First-principles data

DFT-r2SCAN run on Al0.25Ir0.75F3 in R-3c, random alloy finished: volume = 11.7 A^3/atom
r2SCAN+rVV10 run on HfS1.259Se0.741 in P-3m1, random alloy finished: volume = 23.5 A^3/atom
r2SCAN+rVV10 run on YTeI in Pmmn finished: volume = 38.1 A^3/atom
r2SCAN+U run on BiFe0.75Al0.25O3 in R3c, configurationally random alloy finished: volume = 12.2 A^3/atom
r2SCAN+rVV10 run on V2Te3 in C2/m finished: volume = 25.8 A^3/atom
DFT-r2SCAN run on Ta0.25Nb1.75O5 in C2/c, random alloy finished: volume = 12.1 A^3/atom
r2SCAN+rVV10 run on AgScP2Se6 in P-31c finished: volume = 24.3 A^3/atom
r2SCAN+rVV10 run on Cu2TiS3 in P21/m finished: volume = 17.9 A^3/atom
DFT-r2SCAN run on Mg6SnO8 in Fm-3m finished: volume = 10.4 A^3/atom
DFT-r2SCAN run on indium gallium zinc oxide in R3m finished: volume = 11.6 A^3/atom
DFT-r2SCAN run on Al0.5Ti0.5B2 in P6/mmm, random alloy finished: volume = 8.5 A^3/atom
DFT-r2SCAN run on Ti4AlC3 in P63/mmc finished: volume = 12.1 A^3/atom
DFT-r2SCAN run on orthorhombic magnesium germanium nitride finished: volume = 11.7 A^3/atom
DFT-r2SCAN run on 6H-perovskite Ba3FeIr2O9 finished: volume = 13.6 A^3/atom
r2SCAN+rVV10 run on PtRhSe4 in P2/m finished: volume = 19.9 A^3/atom
r2SCAN+rVV10 run on Ta2NiS4 in P-3m1 finished: volume = 16.5 A^3/atom
DFT-r2SCAN run on Sr4MgFe3O12 in Im-3m finished: volume = 11.3 A^3/atom
DFT-r2SCAN run on Mg0.754Zn0.246O in Fm-3m, random alloy finished: volume = 9.4 A^3/atom
DFT-r2SCAN run on open-framework silicon (Si24) finished: volume = 21.7 A^3/atom; vs expt.: Si (Fd-3m): volume 20.02 Å³/atom (298 K, diffraction)
DFT-r2SCAN run on Mg0.233Tb0.767S in Fm-3m, configurationally random alloy finished: volume = 20.6 A^3/atom
r2SCAN+rVV10 run on Sn0.259Hf0.741Se2 in P-3m1, configurationally random alloy finished: volume = 25.8 A^3/atom
r2SCAN+U run on Ni0.25Mg0.75TiO3 in R-3, configurationally random alloy finished: volume = 10.2 A^3/atom
DFT-r2SCAN run on Ca11Al14O32 in C2 finished: volume = 15.1 A^3/atom
r2SCAN+U run on V0.625Ti0.375O2 in Pmma, configurationally random alloy (remark: The cell didn't keep the structure that is given, since the atoms of one kind of site moved 0.15 Å together, so its values are those of a distorted form) finished: volume = 10.1 A^3/atom
DFT-r2SCAN run on CuAl(S0.893Se0.107)2 in I-42d, configurationally random alloy finished: volume = 18.7 A^3/atom
DFT-r2SCAN run on Ti6Al2N in P-3m1 finished: volume = 15.1 A^3/atom
DFT-r2SCAN run on Mo3Si0.5Ga0.5 in Pm-3n, configurationally random alloy finished: volume = 14.8 A^3/atom
r2SCAN+rVV10 run on CdZnSe (Cd fraction 0.886) in F-43m, configurationally random alloy finished: volume = 27.6 A^3/atom
DFT-r2SCAN run on Pu4Fe3Al16 in P4/mmm finished: volume = 17.8 A^3/atom
DFT-r2SCAN run on ZnTi6N4 in Cmcm finished: volume = 11.2 A^3/atom
DFT-r2SCAN run on ZrFeSi0.75P0.25 in Pnma, random alloy finished: volume = 15.2 A^3/atom
r2SCAN+rVV10 run on HgCd3Te4 in P-43m finished: volume = 34.6 A^3/atom